wurtzite GaN (P63mc) by GW (G0W0 from PBE) -> computed bandgap 2.80 eV; vs measured: band gap = 3.44 eV (wurtzite, 300 K)
alpha′-Ag3In by rVV10 -> ν_VRH 0.385, polycrystalline longitudinal sound velocity 3.331 km/s, v_t (polycrystal) 1.439 km/s, Debye temperature from elastic constants 180.2 K
wurtzite CdTe (P63mc) by LAK -> elastic constant C33 69.92 GPa, elastic constant C44 11.91 GPa, ν_VRH 0.326, polycrystalline longitudinal sound velocity 3.246 km/s, v_t (polycrystal) 1.651 km/s, Debye temperature from elastic constants 164.4 K; vs measured: CdTe (F-43m): Poisson's ratio = 0.4, longitudinal speed of sound = 3.08 km/s, Debye temperature = 161 K (calorimetric, low-temperature heat capacity); CdTe (zincblende, F-43m): transverse speed of sound = 1.7 km/s (300 K)
Na6ZnTl2 (C2/m) by DFT (PBE) -> density of states within about 0.2 eV of the Fermi energy 0.426 states/eV per atom
hcp Ta by PET-OMAD-S (machine-learned potential) -> volume 18.1 Å³/atom; vs measured: Ta (P-421m): volume = 18.41 Å³/atom (diffraction)
NaAgClBr (R3m), biaxially strained by +1.5% in the (0001) plane by PET-OMat-S (machine-learned potential) -> volume 24.8 Å³/atom
L12 Fe3Pt (Pm-3m) by EAM (force field) -> polycrystalline longitudinal sound velocity 4.051 km/s, v_t (polycrystal) 1.690 km/s, Debye temperature from elastic constants 249.0 K
Ga4Sb3P (P-43m) by RPBE (remark: doubtful) -> density of states within about 0.2 eV of the Fermi energy 0.016 states/eV per atom
IrPtNi2Si4 (Pm), -1% uniaxial strain parallel to [001] by DFT (PBEsol) -> volume 13.2 Å³/atom
CuAu-type GaInAs2, biaxially strained by -0.5% in the (001) plane by DFT (LDA) -> volume 24.7 Å³/atom
WReS4 (P-6m2) by DFT (PBEsol) -> net magnetic moment μ 0.08 μB/atom
MgZnO2 (Cm) by HSE06@PBE -> computed bandgap 3.71 eV; vs measured: Mg0.5Zn0.5O (alloy): band gap = 4.5 eV (film)
δ-NbN, P = 1.5 GPa by PET-OMAD-S (machine-learned potential) (remark: without LO-TO splitting) -> top zone-centre optical mode 445 cm⁻¹
SrPbF4 (P4/nmm), constrained to the BaPbF4 lattice by optB88-vdW (remark: doubtful) -> hole effective mass m_h* harmonically averaged over directions 3.630 m0
hexagonal BN, biaxially strained by +1.5% in the (0001) plane by GW (G0W0 from PBEsol) -> computed minimum direct band gap 4.962 eV; vs measured: BN (hexagonal layered, P63/mmc): smallest direct gap = 6.36 eV (film, 300 K, photocurrent excitation spectroscopy)
HfTi5N6 (C2/m), +1.6% uniaxial strain parallel to [100] by TPSS -> computed bandgap 0.00 eV
Al3P2As (Imm2), -2.25% uniaxial strain along [001] by DFT (PBEsol) (remark: without LO-TO splitting) -> top zone-centre optical mode 435 cm⁻¹
dhcp Al (P63/mmc), +1% biaxial strain in the (0001) plane by DFT (PBEsol) (remark: without LO-TO splitting) -> top zone-centre optical mode 331 cm⁻¹
β-Li3Sb, biaxially strained by +2.4% in the (111) plane by DFT (PBEsol) -> hole effective mass m_h* harmonically averaged over directions 0.281 m0, strain energy 5.583 meV atom⁻¹, mean in-plane stress (negative in compression) 2.182 GPa
SiO2 (C2/c) by DFT (PBE) -> computed bandgap 5.59 eV; vs measured: SiO2 (amorphous, fused silica): band gap = 9.0 eV (298 K)
Hf2ZrTiS8 (P-42m) by DFT (LDA) -> volume 18.9 Å³/atom
rhombohedral perovskite KNbO3, -0.5% uniaxial strain parallel to [11-20] by DFT (PBE) -> m_e* 0.75 m0
CsCdClI2 (Pmmm), +1% (010) biaxial strain, out-of-plane dimension fixed by DFT (PBE) -> m_e* 0.27 m0
In3AlN2Sb2 (Cmm2), P = 2 GPa by rev-vdW-DF2 -> volume 22.3 Å³/atom
cubic PbHfO3 by DFT (PBEsol) -> computed bandgap 2.33 eV; vs measured: PbHfO3 (perovskite, Pbam): band gap = 3.4 eV (optical measurement)
BaPbSn2O6 (P4/mmm), +0.8% uniaxial strain parallel to [110] by DFT (PBEsol) -> volume 13.8 Å³/atom
HgMg3S3Se (P3m1) by DFT (PBE) -> volume 24.9 Å³/atom
LuIn2GaO6 (R3) by vdW-DF -> softest optical mode frequency at q = 0 (negative if unstable) 113.9 cm⁻¹
BaCd2CSe (P3m1), biaxially strained by +1% in the (0001) plane by DFT (LDA) -> strain energy 1.583 meV atom⁻¹, mean in-plane stress (negative in compression) 1.103 GPa
Sb2TeSe (P3m1) by PBE+D3(BJ) -> softest optical mode frequency at q = 0 (negative if unstable) 22.75 cm⁻¹
Ca2PbF6 (P-3m1) by DFT (PBE) -> unit cell dimension a 4.014 Å, unit-cell edge length c 9.836 Å, ρ_calc 4.855 g/cm³, average nearest-neighbour interatomic distance 2.386 Å, shortest Pb–neighbor distance in the first coordination shell 2.522 Å, longest Pb–neighbour distance in the first coordination sphere 2.632 Å
Co2BeGa (Fm-3m), constrained to the Co2MnGa lattice by DFT (PBE) -> net magnetic moment μ 0.00 μB/atom